{"compound": "tungsten diphosphide (WP2)", "space_group": "C2/m", "method": "GGA-PBE", "calculated E_g [eV]": 0.00, "observed": "WP2 (Cmc21): band gap 0 eV (a metal, no gap)"}
{"compound": "Si2CGe", "space_group": "R3m", "system": "Al substituting for Si (3-fold site), 1 in 14", "method": "DFT-LDA", "remark": "doubtful", "DOS near E_F (about ±0.4 eV) [states/eV per atom]": 0.207}
{"compound": "W2Se3S", "space_group": "Cm", "method": "GLLB-SC", "calculated E_g [eV]": 1.33}
{"compound": "W2Nb2SSe7", "space_group": "P3m1", "system": "neutral W-on-Nb antisite defect (site 1 of 2), supercell size: 48 atoms", "method": "GFN1-xTB (tight binding)", "DOS near E_F (about ±0.4 eV) [states/eV per atom]": 0.524}
{"compound": "MgGa3", "space_group": "P63/mmc", "system": "neutral Mg-on-Ga antisite, 24-atom cell", "method": "SCAN", "remark": "doubtful", "DOS near E_F (about ±0.4 eV) [states/eV per atom]": 0.393}
{"compound": "tetragonal STO", "space_group": "I4/mcm", "method": "SevenNet-0+D3(BJ) (machine-learned potential)", "atomic volume [Å³/atom]": 12.0, "observed": "volume 11.84 Å³/atom (diffraction)"}
{"compound": "PbSi11", "space_group": "P3m1", "system": "B substituting for Si (site 5 of 11), 1 in 44", "method": "r²SCAN", "substitutional energy [eV]": 0.51}
{"compound": "β-indium monoselenide", "method": "PBE+D3(BJ)", "remark": "without LO-TO splitting", "maximum zone-center phonon frequency (no LO-TO splitting) [cm-1]": 225, "observed": "highest zone-centre phonon 227 cm⁻¹ (micro-Raman at room temperature)"}
{"compound": "SnZnMgO4", "space_group": "Imma", "method": "GGA-PBEsol", "remark": "doubtful", "hole conductivity effective mass (directional harmonic mean) [m0]": 2.165}
{"compound": "ordered Hf0.5Zr0.5O2(110) slab", "space_group": "I41/a", "system": "3.6 Å thick film", "method": "RPBE", "remark": "doubtful: it includes the strain energy of another functional's geometry", "E_surf [J/m²]": 0.60}
{"compound": "GaAlSb2", "space_group": "R3m", "system": "(11-20) surface, 13.2 Å film", "method": "HSE06@PBE", "calculated E_g [eV]": 1.17}
{"compound": "SnTiS4(110) slab", "space_group": "Imma", "system": "7.6 Å thick film", "method": "GGA-PBE", "average distance from each atom to its closest neighbor [Å]": 2.401, "distance between the top and bottom atomic planes of the slab [Å]": 5.778, "shortest interatomic distance [Å]": 2.312}
{"compound": "VNbTaN3", "space_group": "P3m1", "system": "neutral Ta-on-vanadium antisite defect, supercell size: 24 atoms, reference: pure elements", "method": "DFT-LDA", "remark": "doubtful", "defect formation energy [eV]": -0.16}
{"compound": "TlScCs2Cl6", "space_group": "Fm-3m", "method": "PET-OMat-S+D3(BJ) (machine-learned potential)", "atomic volume [Å³/atom]": 33.7}
{"compound": "SnMgP2", "space_group": "I-42d", "system": "neutral Sn vacancy, supercell size: 32 atoms, reference: pure elements", "method": "GGA-PBEsol", "remark": "doubtful: it includes the strain energy of another functional's geometry", "defect formation energy [eV]": 5.26}
{"compound": "Al4CuRh", "space_group": "I422", "system": "Zn substituting for Al, substitution level 1/16", "method": "GGA-PBE", "DOS near E_F (about ±0.4 eV) [states/eV per atom]": 0.418}
{"compound": "Zr2HfN3", "space_group": "P-3m1", "system": "Ta substituting for Zr, substitution level 1/8", "method": "GGA-PBEsol", "DOS near E_F (about ±0.4 eV) [states/eV per atom]": 0.335}
{"compound": "Ruddlesden-Popper barium orthoplumbate(001) slab", "space_group": "I4/mmm", "system": "6.6 Å thick film", "method": "PBE+D3", "ionization energy [eV]": 3.77}
{"compound": "HfWN2", "space_group": "P-6m2", "system": "(11-20) surface, 4.4 Å film", "method": "GGA-PBE", "average distance from each atom to its closest neighbor [Å]": 2.103, "distance between the top and bottom atomic planes of the slab [Å]": 2.979, "shortest interatomic distance [Å]": 2.031}
{"compound": "β-zirconium diiodide", "system": "atomically thin sheet, 2 layers thick", "method": "HSE06@PBE", "calculated E_g [eV]": 0.76, "observed": "bulk ZrI2 (β (WTe2 type), Pmn21): band gap 0.1 eV (approximate, electrical)"}
{"compound": "PtInGa", "space_group": "F-43m", "method": "PET-OMat-S (machine-learned potential)", "remark": "without LO-TO splitting", "maximum zone-center phonon frequency (no LO-TO splitting) [cm-1]": 148}
{"compound": "VWN2(10-10) slab", "space_group": "P-3m1", "system": "7.3 Å thick film", "method": "GGA-PBE", "vacuum work function [eV]": 4.51}
{"compound": "CoHfSi(110) slab", "space_group": "F-43m", "system": "8.2 Å thick film", "method": "GGA-PBE", "average distance from each atom to its closest neighbor [Å]": 2.378, "distance between the top and bottom atomic planes of the slab [Å]": 6.183, "shortest interatomic distance [Å]": 2.340}
{"compound": "NiCo3Si8", "space_group": "Pmmm", "system": "Zn substituting for Co (site 2 of 2), substitution level 1/6", "method": "GGA-PBE", "remark": "doubtful: it includes the strain energy of another functional's geometry", "substitutional energy [eV]": 2.67}
{"compound": "Rh", "space_group": "Fm-3m", "system": "(110) surface, 13.4 Å film", "method": "GGA-PBE", "vacuum work function [eV]": 4.38, "observed": "work function 4.8 eV ((110) face)"}
{"compound": "GeSb2Se2Te2", "system": "neutral Sb-on-Ge antisite defect in a sheet, supercell size: 28 atoms", "method": "GGA-PBE", "remark": "doubtful", "vacuum work function [eV]": 3.99}
{"compound": "rock salt potassium iodide(001) slab", "system": "7.0 Å thick film", "method": "GGA-PBE", "E_surf [J/m²]": 0.08, "observed": "surface energy 0.139 J/m² ((001) face, extrapolated to 0 K, cleavage or contact angle)"}
{"compound": "ordered Ge0.75Si0.25(11-20) slab", "space_group": "P3m1", "system": "film thickness: 11.9 Å, termination: H", "method": "HSE", "conduction band minimum below the vacuum level [eV]": 3.25}
{"compound": "KLi3PbO4", "space_group": "P-1", "method": "GGA-PBEsol", "E_f [eV per atom]": -1.58}
{"compound": "orthorhombic BTO", "system": "neutral O vacancy (next to 1 Ti), supercell size: 30 atoms, reference: pure elements", "method": "SevenNet-0 (machine-learned potential)", "defect formation energy [eV]": 4.89}
{"compound": "SnGe2Si3N8", "space_group": "Pm", "system": "C substituting for N (site 2 of 8), 6.25% C-doped", "method": "GGA-PBEsol", "net μ_spin per cell [Bohr magnetons]": 1, "largest atomic spin magnetic moment [Bohr magnetons]": 0.358}
{"compound": "Sc2F3Br3", "space_group": "R3", "system": "atomically thin sheet, 3 layers thick", "method": "PBE+D3(BJ)", "cleaving energy [J/m²]": 0.22}